zinc germanium nitride (ZnGeN2) [R3m], (0001) biaxial strain, ε = -1.6% by PW91 (remark: without LO-TO splitting) => top optical phonon 746 cm⁻¹ [expt.: unstrained ZnGeN2 (Pna21): highest zone-centre phonon = 785.9 cm⁻¹ (single crystal, polarized micro-Raman)]